{"formula": "ordered Sn₀.₂₅Si₀.₇₅C", "sg": "P3m1", "case": "(11-20)-oriented surface, 6.4 Å thick", "xc": "PBE", "nearest-neighbor distance averaged over all atoms [Å]": 1.858, "slab thickness d between the centres of the outermost atoms [Å]": 5.657, "minimum distance between any two atoms [Å]": 1.765}
{"formula": "palladium cobalt iridium silicide (PdCoIr₂Si₈)", "sg": "Cmmm", "xc": "LDA", "N(E) within ~0.4 eV of EF [states/eV per atom]": 0.261}
{"formula": "Li₃AgPCl", "sg": "R3m", "xc": "PBEsol", "formation enthalpy [eV/atom]": -0.70}
{"formula": "delta′-niobium(III) nitride", "case": "vanadium replacing Nb, sublattice concentration 1/18", "xc": "PET-OMat-S (machine-learned potential)", "substitutional energy [eV]": 0.27}
{"formula": "In5GaSe6", "case": "sheet", "xc": "PBEsol", "length of lattice vector a [Å]": 3.941, "unit cell dimension b [Å]": 20.51, "nearest-neighbor distance averaged over all atoms [Å]": 2.590, "distance between the outermost atomic planes [Å]": 5.421, "mean Se–neighbor distance (3 nearest neighbors) [Å]": 2.609}
{"formula": "hafnium vanadium silicide (HfVSi)", "sg": "P4/nmm", "case": "(100)-oriented surface, 3.6 Å thick", "xc": "PBEsol", "N(E) within ~0.2 eV of EF [states/eV per atom]": 1.217}
{"formula": "In₆Se₅S", "sg": "Cm", "case": "2D slab, 1L", "xc": "LDA", "E_vac − E_VBM [eV]": 6.08}
{"formula": "WGeSi", "sg": "Cmcm", "xc": "PET-MAD-S 1.6 (machine-learned potential)", "formation enthalpy [eV/atom]": -0.06}
{"formula": "BiSbSe₃", "case": "P replacing Se (PSe) (next to 3 Sb) in a sheet, sublattice concentration 1/21", "xc": "PBEsol", "length of lattice vector a [Å]": 4.036, "distance between the outermost atomic planes [Å]": 6.965, "doped-site bond distance d_avg, averaged over the 3 nearest neighbours [Å]": 2.627, "relative variation of the area per atom [%]": -0.999}
{"formula": "manganese chromium oxide (Mn₂CrO₄)", "sg": "C2/c", "case": "Cl replacing O (ClO) (next to 2 Cr and 2 Mn), sublattice concentration 1/16", "xc": "LDA", "net μ_spin per cell [Bohr magnetons]": 9, "largest single-site spin moment (m_max) [Bohr magnetons]": 4.594}
{"formula": "strontium gallium hydride (SrGa₂H₂)", "sg": "P-3m1", "xc": "SevenNet-0 (machine-learned potential)", "volume [Å3/atom]": 16.2, "experimental value": "volume = 15.71 Å³/atom (diffraction)"}
{"formula": "LiBC", "sg": "P63/mmc", "case": "(11-20) surface, 8.2 Å film", "xc": "PBE0@PBE", "E_vac − E_VBM [eV]": 5.21}
{"formula": "CsCl-type caesium auride", "case": "(110)-oriented surface, 6.2 Å thick", "xc": "PBEsol", "remark": "doubtful: it includes the strain energy of another functional's geometry", "surface energy σ [J m-2]": 0.16}
{"formula": "ordered In₀.₂Ga₀.₈P", "sg": "Cm", "case": "(010)-oriented surface, 3.9 Å thick", "xc": "r2SCAN", "theoretical min. direct gap [eV]": 2.356}
{"formula": "Zn₄Sn₃GeO₁₂", "sg": "Cm", "xc": "PBE", "volume [Å3/atom]": 16.5}
{"formula": "Cu", "sg": "Fm-3m", "case": "(111) surface, 8.4 Å film", "xc": "r2SCAN+D3(BJ)", "remark": "doubtful: it includes the strain energy of another functional's geometry", "surface energy σ [J m-2]": 2.00, "experimental value": "Cu (Fm-3m): mean surface energy = 1.6 J/m² (solid just below melting point, approximate)"}
{"formula": "SrBiS₂F", "sg": "P4/nmm", "case": "2D slab, 1L", "xc": "r2SCAN+rVV10", "conduction band minimum below the vacuum level [eV]": 4.19}
{"formula": "BiSb₃TeSe₅", "case": "2D slab", "xc": "HSE06@PBE", "E_vac − E_VBM [eV]": 5.64}
{"formula": "LiB₂C₄", "sg": "Amm2", "xc": "PET-OMAD-S (machine-learned potential)", "bulk modulus B [GPa]": 112}
{"formula": "hafnium tantalum nitride (HfTaN₂)", "sg": "Amm2", "xc": "r2SCAN", "N(E) within ~0.4 eV of EF [states/eV per atom]": 0.309}
{"formula": "InSbSe₃", "case": "2D slab", "xc": "vdW-DF-cx", "remark": "doubtful", "E_vac − E_VBM [eV]": 5.87}
{"formula": "PtGe2", "sg": "Pnnm", "xc": "AM05", "N(E) within ~0.2 eV of EF [states/eV per atom]": 0.350}
{"formula": "1T-hafnium(IV) sulfide", "case": "2D slab, 5-layer", "xc": "HSE06", "conduction band minimum below the vacuum level [eV]": 5.00}
{"formula": "cadmium orthosilicate", "sg": "Pbam", "case": "(010)-oriented surface, 14.6 Å thick", "xc": "LDA", "surface energy σ [J m-2]": 1.51}